First-principles data

crystal	space group	case	lab value	theory	remark	result
InSbNi2O6	R3	-	-	CHGNet 0.3.0 (machine-learned potential)	-	lowest zone-center optical phonon frequency (negative if imaginary) 107.5 cm^-1
trigonal GaAlN<sub>2</sub>	P3m1	-2.4% biaxial strain in the (0001) plane	-	PET-OMat-S (machine-learned potential)	-	average volume per atom 10.8 A^3/atom
hexagonal Ge<sub>3</sub>Si<sub>3</sub>N<sub>8</sub>	P-6	+3.6% biaxial strain in the (0001) plane, other dimensions held	-	PBE0@PBE	-	calculated E<sub>g</sub>^dir 4.182 eV
orthorhombic PtAl<sub>7</sub>	Cmmm	on the lattice of NiAl7	-	PBE	-	calculated band-gap energy 0.00 eV
Mn2GaAlGe2	P4mm	-2.4% biaxial strain in the (110) plane, other dimensions held	-	LDA	-	net magnetic moment μ 0.50 μ_B/atom
cubic Sc<sub>6</sub>MgCdC<sub>2</sub>	Fm-3m	+3% biaxial strain in the (001) plane, other dimensions held	-	PBEsol	-	average nearest-neighbor distance 2.495 Å; minimum first-shell coordination distance d<sub>min</sub> of C 2.270 Å; maximum first-shell C–neighbour separation r<sub>max</sub> 2.338 Å
monoclinic TiTaC<sub>2</sub>	P2/m	+1.5% uniaxial strain along [001], other dimensions held	-	PBE	-	electronic DOS in a window of about ±0.4 eV centered on the Fermi energy 0.296 states/eV per atom
rhombohedral trinickel boride (Ni<sub>3</sub>B)	R-3c	on the lattice of Ni3C	-	TPSS	doubtful	electronic DOS in a window of about ±0.2 eV centered on the Fermi energy 0.447 states/eV per atom
Li2Mg	Cmcm	-	-	r2SCAN	-	average volume per atom 20.7 A^3/atom
monoclinic SnHfSi<sub>2</sub>O<sub>8</sub>	Pm	Pm order with 22% unlike pairs	-	MACE-MPA-0 (machine-learned potential)	-	average volume per atom 10.2 A^3/atom
orthorhombic PbSnTe<sub>2</sub>	Pmma	+1% biaxial strain in the (001) plane	-	optB88-vdW	-	elastic strain energy 1.316 meV/atom; average in-plane stress (σ<sub>xx</sub> + σ<sub>yy</sub>)/2 (tensile > 0) 0.614 GPa
K3As	P63/mmc	-	volume = 36.99 Å³/atom (diffraction)	PET-OMat-S (machine-learned potential)	-	average volume per atom 38.7 A^3/atom
NiAs-type chromium monotelluride	P6<sub>3</sub>/mmc	-	ordered moment = 2.45 μB (NiAs type, for Cr)	LAK	-	electronic DOS in a window of about ±0.2 eV centered on the Fermi energy 0.392 states/eV per atom; average v<sub>F</sub> 3.951 10⁵ m/s; spin polarisation near the Fermi level 100 %; highest spin magnetic moment among all atomic sites 3.952 μB
tetragonal Ruddlesden–Popper La4310	-	+1.5% uniaxial strain along [001]	unstrained La4Ni3O10 (Cmce): volume = 12.16 Å³/atom (diffraction)	PBEsol	-	average volume per atom 11.7 A^3/atom
hexagonal TiReSe<sub>4</sub>	P-6m2	-	-	PBE+D3(BJ)	-	average volume per atom 20.2 A^3/atom
bcc niobium	-	-	-	PBEsol	-	electronic DOS in a window of about ±0.2 eV centered on the Fermi energy 1.523 states/eV per atom; average v<sub>F</sub> 5.628 10⁵ m/s
orthorhombic HfTi<sub>3</sub>O<sub>8</sub>	C222	-	-	MACE-MPA-0 (machine-learned potential)	-	average volume per atom 12.4 A^3/atom
tetragonal CaMgNH	I-4m2	-	-	PET-MAD-S 1.6 (machine-learned potential)	-	lowest zone-center optical phonon frequency (negative if imaginary) 135.3 cm^-1
tetragonal copper(II) chloride (CuCl<sub>2</sub>)	P4/mmm	-	CuCl2 (C2/m): density = 3.39 g/cm³ (293 to 298 K)	PBE+D3(BJ)	-	a-axis length 4.494 Å; density 2.962 g cm⁻³; average nearest-neighbor distance 2.247 Å; closest interatomic contact involving copper 2.247 Å
HgPbTe2	P-4m2	-	-	LDA	-	heat of formation -0.05 eV atom⁻¹
orthorhombic Ti<sub>2</sub>Pd<sub>3</sub>	Cmcm	-	-	TPSS	doubtful: the average over energy may be far from the value at the Fermi level itself, and can even change the other way	electronic DOS in a window of about ±0.4 eV centered on the Fermi energy 0.881 states/eV per atom
trigonal TiHfCN	P3m1	-	-	PET-OMat-S (machine-learned potential)	without LO-TO splitting	maximum zone-center phonon frequency (no LO-TO splitting) 631 cm^-1
elpasolite Rb<sub>2</sub>KInF<sub>6</sub>	-	-	volume = 18.78 Å³/atom (298 K, diffraction)	WC	-	average volume per atom 19.2 A^3/atom
tetragonal Ba<sub>2</sub>PbSnO<sub>6</sub>	P4/mmm	+0.5% uniaxial strain along [110]	-	r2SCAN	doubtful: the average over energy may be far from the value at the Fermi level itself, and can even change the other way	electronic DOS in a window of about ±0.2 eV centered on the Fermi energy 0.193 states/eV per atom